First-principles data

## antimony selenoiodide (space group Pnma)
r2SCAN+D3 results
cell parameter a: 8.859 Å
cell length b: 4.140 Å
length of lattice vector c: 10.525 Å
observed: a = 8.698, b = 4.127, c = 10.412 Å (diffraction, on the paper's own axes)

## lanthanum tritelluride (space group Cmcm)
revPBE+D3 results
cell volume per atom: 30.3 Å³/atom